DFT results

* TaSc2LiO6 (R3, No. 146), under biaxial strain of +0.75% in the (0001) plane: QSGW calculated lowest direct bandgap 7.657 eV
* SrRu2O6 (P-31m): hybrid DFT (HSE06) volume per atom 13.6 Å³ per atom
* W2NbHfC4 (Pmm2, No. 25): DFT (r2SCAN) theoretical density 12.94 g/cm^3, average nearest-neighbor distance 2.198 Å, a-axis lattice constant 3.142 Å, unit cell dimension b 4.457 Å, unit cell dimension c 6.297 Å, average distance from the W site to its 6 nearest neighbors 2.204 Å
* NiMg (P4/mmm, No. 123): RPA@PBEsol (remark: doubtful: it includes the strain energy of another functional's geometry) enthalpy of formation -0.13 eV per atom
* ZnZr2 (C2/m, No. 12): DFT (PBEsol) enthalpy of formation -0.18 eV per atom
* Ag2HgSnSeS3 (Cm): hybrid DFT (HSE06) mh* (harmonic average over directions) 0.297 mₑ, enthalpy of mixing ΔH_mix from the I-42m end members Ag2HgSnS4 and Ag2HgSnSe4 1.735 meV atom⁻¹
* ScAg3As2O8 (C2/m), at 6 GPa: DFT (r2SCAN) min. optical phonon freq. at Γ (imag. as negative) -53.95 cm⁻¹
* nickel oxide (R-3m, No. 166): BLYP volume per atom 9.6 Å³ per atom; vs observed: NiO (Fm-3m): volume = 9.11 Å³/atom (diffraction)
* InY4Ga3 (P4/mmm): DFT (LDA) DOS within ~0.2 eV of EF 0.415 states/eV per atom
* tetragonal hafnium oxide, +5.4% [001]/[110] shear strain: hybrid DFT (HSE06) average nearest-neighbor distance 2.055 Å, shortest bond length from O to its first coordination sphere 2.055 Å, d_max from O to its first coordination shell 2.068 Å
* AlInBa2O5 (Imma, No. 74): rMS-RPBEl volume per atom 15.8 Å³ per atom; vs observed: AlInBa2O5 (P63/mmc): volume = 15.78 Å³/atom (diffraction)
* indium monoselenide (Pnnm, No. 58): r2SCAN50 volume per atom 27.4 Å³ per atom